Task: estimate the rev-vdW-DF2 result for NdS3 (space group #63) (pressurized to 0.5 GPa).
Answer: lattice constant a 3.744 Å, lattice constant b 23.10 Å, lattice constant c 3.744 Å, density 4.933 g/cm³, mean distance to the nearest neighbour 2.710 Å and shortest distance from Nd to its first shell of neighbours 2.773 Å

Q: What does r2SCAN give for In2Al5As6Sb (space group R3m)?
A: The lattice constant a is 4.137 Å, the lattice constant c is 71.47 Å, the density is 4.401 g/cm³ and the mean distance to the nearest neighbour is 2.503 Å.

Q: What does HSE06+D3 give for GeBr3 (space group #148)?
A: The lattice constant a is 6.879 Å, the lattice constant c is 22.61 Å, the density is 3.359 g/cm³ and the mean distance to the nearest neighbour is 2.285 Å.

Task: estimate the r2SCAN result for TiNiCu2 (space group #11) (biaxial ε∥ = -1%, (001) plane).
Answer: lattice constant a 5.049 Å, lattice constant b 3.731 Å, lattice constant c 5.601 Å, density 7.932 g/cm³, mean distance to the nearest neighbour 2.449 Å and shortest distance from Ni to its first shell of neighbours 2.409 Å

Q: What does r2SCAN give for Sb2O2Se (space group Immm) (at 0.5 GPa)?
A: The lattice constant a is 3.828 Å, the lattice constant b is 4.131 Å, the lattice constant c is 13.03 Å, the density is 5.714 g/cm³, the mean distance to the nearest neighbour is 2.370 Å and the shortest distance from Se to its first shell of neighbours is 2.865 Å.

Task: estimate the r2SCAN result for Sc2InO (space group #166) (pressurized to 1.5 GPa).
Answer: lattice constant a 3.268 Å, lattice constant c 21.56 Å, density 5.512 g/cm³, mean distance to the nearest neighbour 2.438 Å, shortest distance from Sc to its first shell of neighbours 2.232 Å and longest distance from Sc to its first shell of neighbours 2.232 Å

Q: What does PBEsol give for Nb4VCo5 (space group P4/mmm)?
A: The lattice constant a is 2.757 Å, the lattice constant c is 17.28 Å, the density is 9.066 g/cm³ and the mean distance to the nearest neighbour is 2.561 Å.

Q: What does r2SCAN+D3(BJ) give for Zr2Br5Cl (space group Amm2)?
A: The lattice constant a is 6.236 Å, the lattice constant b is 11.74 Å, the lattice constant c is 6.662 Å, the density is 4.205 g/cm³ and the mean distance to the nearest neighbour is 2.638 Å.

Task: estimate the HSE06+D3 result for Sb2AsS2 (space group #12).
Answer: lattice constant a 10.80 Å, lattice constant b 3.932 Å, lattice constant c 12.46 Å, density 5.282 g/cm³, mean distance to the nearest neighbour 2.451 Å and β of the conventional cell 114.6 °
In the lab, Sb2AsS2 (C2/m) shows a density of 5.21 g/cm³ (paakkonenite).

Task: estimate the r2SCAN result for Y2FeCoGe4 (space group #5).
Answer: lattice constant a 9.234 Å, lattice constant b 16.47 Å, lattice constant c 5.870 Å, density 6.856 g/cm³, mean distance to the nearest neighbour 2.479 Å and β of the conventional cell 108.4 °

Q: What does r2SCAN+rVV10 give for Ge3S2Te4 (space group #156)?
A: The lattice constant a is 3.667 Å, the lattice constant c is 19.61 Å, the density is 5.761 g/cm³, the mean distance to the nearest neighbour is 2.656 Å, the shortest distance from Ge to its first shell of neighbours is 2.490 Å and the longest distance from Ge to its first shell of neighbours is 2.784 Å.

Q: What does HSE06+D3 give for WMo2Se4Te2 (space group #156) (+2.4% uniaxial deformation along [11-20])?
A: The lattice constant a is 3.341 Å, the lattice constant c is 20.73 Å, the density is 7.736 g/cm³, the mean distance to the nearest neighbour is 2.567 Å, the shortest distance from Te to its first shell of neighbours is 2.664 Å and the longest distance from Te to its first shell of neighbours is 2.681 Å.

Task: estimate the HSE06+D3 result for helium (space group #194) (pressurized to 1.5 GPa).
Answer: lattice constant a 2.413 Å, lattice constant c 3.955 Å, density 0.667 g/cm³, mean distance to the nearest neighbour 2.413 Å and mean distance from the He site to its 12 nearest neighbours 2.416 Å

Task: estimate the PBE result for Dy6Co2Sn (space group Immm).
Answer: lattice constant a 9.390 Å, lattice constant b 9.658 Å and lattice constant c 9.943 Å

Task: estimate the r2SCAN result for Cd4SnSe5 (space group #139) (-0.75% uniaxial deformation along [110]).
Answer: lattice constant a 4.064 Å, lattice constant c 28.73 Å, density 6.741 g/cm³, mean distance to the nearest neighbour 2.832 Å, shortest distance from Cd to its first shell of neighbours 2.816 Å and longest distance from Cd to its first shell of neighbours 2.947 Å

Q: What does HSE06 give for BaSr2Sc2O6 (space group #139)?
A: The lattice constant a is 4.092 Å, the lattice constant c is 20.66 Å, the density is 4.787 g/cm³ and the mean distance to the nearest neighbour is 2.145 Å.

Task: estimate the PBEsol result for Ta2Mn3Al (space group #65).
Answer: lattice constant a 4.191 Å, lattice constant b 12.63 Å, lattice constant c 3.031 Å, density 11.46 g/cm³, mean distance to the nearest neighbour 2.563 Å and shortest distance from Al to its first shell of neighbours 2.586 Å

Q: What does r2SCAN give for RuAgCu2 (space group #10) (biaxial ε∥ = +3.6%, (001) plane)?
A: The lattice constant a is 4.872 Å, the lattice constant b is 2.637 Å, the lattice constant c is 4.849 Å, the density is 9.801 g/cm³, the mean distance to the nearest neighbour is 2.637 Å and the shortest distance from Cu to its first shell of neighbours is 2.637 Å.

Task: estimate the r2SCAN result for Hg3Zn5S5Se3 (space group #156) (biaxial ε∥ = -1%, (0001) plane).
Answer: lattice constant a 3.951 Å, lattice constant c 26.89 Å, density 6.054 g/cm³, mean distance to the nearest neighbour 2.408 Å, shortest distance from Zn to its first shell of neighbours 2.316 Å and longest distance from Zn to its first shell of neighbours 2.444 Å

Task: estimate the HSE06+D3 result for CSe (space group #198) (remark: doubtful: two programs disagree under rev-vdW-DF2).
Answer: lattice constant a 6.644 Å

Task: estimate the r2SCAN+D3(BJ) result for C20H16Cl4Cu4N4 (space group P-1) (remark: doubtful: two programs disagree under rVV10).
Answer: lattice constant a 7.188 Å
Experimentally, it has a = 7.425, b = 9.423, c = 9.496 Å (293 K, X-ray diffraction, on the paper's own axes).

Task: estimate the PBEsol result for Co3CuAl3 (space group #160) (+3% uniaxial deformation along [0001]) (remark: doubtful).
Answer: lattice constant a 2.637 Å, lattice constant c 43.56 Å, density 6.103 g/cm³, mean distance to the nearest neighbour 2.487 Å, shortest distance from Co to its first shell of neighbours 2.415 Å and longest distance from Co to its first shell of neighbours 2.637 Å

Q: What does r2SCAN+D3(BJ) give for C28H16N2 (space group #15)?
A: The lattice constant a is 10.87 Å, the lattice constant b is 23.83 Å, the lattice constant c is 7.126 Å, the density is 1.381 g/cm³, the mean distance to the nearest neighbour is 1.162 Å and the β of the conventional cell is 97.46 °.
In experiments on it, a = 11.053, b = 23.965, c = 7.263 Å (190 K, on the paper's own axes).

Q: What does r2SCAN give for MoNi3 (space group Pmmn) (-1.2% biaxial strain in the (010) plane)?
A: The lattice constant a is 4.148 Å, the lattice constant b is 5.026 Å, the lattice constant c is 4.366 Å, the density is 9.928 g/cm³, the mean distance to the nearest neighbour is 2.491 Å and the shortest distance from Ni to its first shell of neighbours is 2.486 Å.
As measured, MoNi3 (Pmmn) has a = 4.228, b = 5.064, c = 4.448 Å (diffraction, on the paper's own axes).